When monoclinic Lu3C2(30-1) [C2/m, No. 12] is calculated with DFT-r2SCAN, the work function is 3.29 eV.

We ran DFT-HSE06 on tetragonal AgCu2TaTe4 [P-42m, No. 111] and found that its computed band gap is 1.74 eV.

We ran r²SCAN+rVV10 on the (001) surface of CsLi3Ba3Pt3 [P4/nmm] and found that its surface energy is 0.08 J/m2.

When rhombohedral CaYZnSbTe2 [R-3m, No. 166] is calculated with DFT-r2SCAN, the formation energy is -1.23 eV/atom.

When rhombohedral Pd3S8(10-11) [R-3, No. 148] is calculated with the study of adsorption in BEEF-vdW (on RPBE's structures), the spread of the adsorption energy of O over BEEF-vdW's ensemble is 0.05 eV, the spread of the adsorption energy of OOH over BEEF-vdW's ensemble is 0.24 eV and the spread of the adsorption energy of O less that of OOH over BEEF-vdW's ensemble is 0.25 eV.

We ran DFT-r2SCAN on tetragonal Ti8C3N4 [I4/mmm, No. 139] and found that its shear modulus is 183 GPa and its Young's modulus is 443 GPa.

We ran DFT-r2SCAN on nitrogen in an interstitial position (N(i)) in monoclinic Hf2ZrNi2 [C2/m, No. 12] and found that its binding energy of one added N atom is 4.31 eV, its volume that one added N atom takes up is 0.2 Å³ and its change of the cell's net moment with one N atom added is 0.00 μB.

We ran r²SCANh on AgMg23Cd7InO32 [Cm] and found that its formation energy is -2.37 eV/atom.

When orthorhombic PdTa12Mo11O48 [Fmmm, No. 69] is calculated with r²SCAN+U, the largest atomic moment is 1.74 μB, the magnetisation is 0.00 T and the lead of parallel spins over the best other order is -50 meV per magnetic atom.

When tetragonal Hg2ZnGeTe4 [I-42m, No. 121] is calculated with r²SCAN+rVV10, the volume is 33.7 Å³/atom.

We ran DFT-HSE06 on monoclinic CuHgBe2InTe5 [C2, No. 5] and found that its computed band gap is 1.69 eV.

When orthorhombic RbKO [Pnma, No. 62] is calculated with DFT-r2SCAN, the volume is 21.2 Å³/atom.

When tetragonal Ba9Hg2Te9 [I4/mmm, No. 139] is calculated with r²SCAN+rVV10, the net magnetic moment is 0.00 μB/atom.

We ran r²SCAN+rVV10 on tetragonal Na2Ti3Te2 [I4/mmm, No. 139] and found that its net magnetic moment is 0.00 μB/atom.

When CsRbPdTeO5 [Pmmn] is calculated with DFT-HSE06, the computed band gap is 3.28 eV.

We ran r²SCAN+rVV10 on marcasite-type NaO2 and found that its mean surface energy of the equilibrium shape is 0.34 J/m², its share of the equilibrium shape on its main form of face is 71 %, its flatness of the equilibrium shape is 1.3, its elongation of the equilibrium shape is 1.25 and its formation energy of a 5 nm particle is -0.855 eV per atom.

When the neutral nitrogen vacancy (V(N)) in cubic Be7C2N2 [Fd-3m, No. 227] (nitrogen-rich environment) is calculated with DFT-r2SCAN, the formation energy is 5.63 eV.

When the neutral sulfur vacancy (V(S)) in monoclinic NaSr4SnSe2S2 [P2/c, No. 13] is calculated with DFT-r2SCAN, the change of the net moment by a vacancy is 0.00 μB.

When the (011) surface of AcCuAs2 [Imm2] is calculated with r²SCAN+rVV10, the surface energy is 1.12 J/m2.

We ran DFT-r2SCAN on the (110) surface of Mg2TiO4 [P2/c] (remark: may be polar) and found that its surface energy is 1.39 J/m2.

When the (100) surface of Pt7Te [Fm-3m] is calculated with r²SCAN+rVV10, the work function is 5.12 eV.

We ran DFT-r2SCAN on antifluorite Be2C and found that its net magnetic moment is 0.00 μB/atom.

When orthorhombic KVO3(130) [Pbcm, No. 57] is calculated with DFT-r2SCAN, the surface energy is 0.35 J/m2.

We ran DFT-r2SCAN on the (32-51) surface of Cd12Zn4OTe15 [R3m] (remark: perhaps lowered by a distortion) and found that its surface energy is 0.40 J/m2.

We ran r²SCAN+D4 on monoclinic Li6AlTa24Se49 [C2/m, No. 12] and found that its formation energy is -0.97 eV/atom.

We ran r²SCANh on orthorhombic Li2FeAlO4 [C222_1, No. 20] and found that its formation energy is -2.46 eV/atom.

We ran DFT-r2SCAN on delta′-Ti2N [I4_1/amd, No. 141] and found that its bulk modulus is 193 GPa.

When ThSbF [I41md] is calculated with r²SCAN+rVV10, the net magnetic moment is 0.00 μB/atom.

When triclinic FeMo3S4 [P-1, No. 2] is calculated with DFT-r2SCAN, the volume is 17.0 Å³/atom. Experiment gives it a volume of 16.79 Å³/atom (diffraction).

When triclinic NaW2O4F5 [P1, No. 1] is calculated with r²SCAN+rVV10, the formation energy is -2.64 eV/atom.

We ran DFT-r2SCAN on tetragonal Sc3VO [P4/mmm, No. 123] and found that its elongation of the equilibrium shape is 1.03, its flatness of the equilibrium shape is 1, its mean surface energy of the equilibrium shape is 1.41 J/m², its formation energy of a 5 nm particle is -1.024 eV per atom and its sphericity of the equilibrium shape is 0.95.

We ran r²SCAN+rVV10 on tetragonal Ac2Th [I4/mmm, No. 139] and found that its net magnetic moment is 0.00 μB/atom.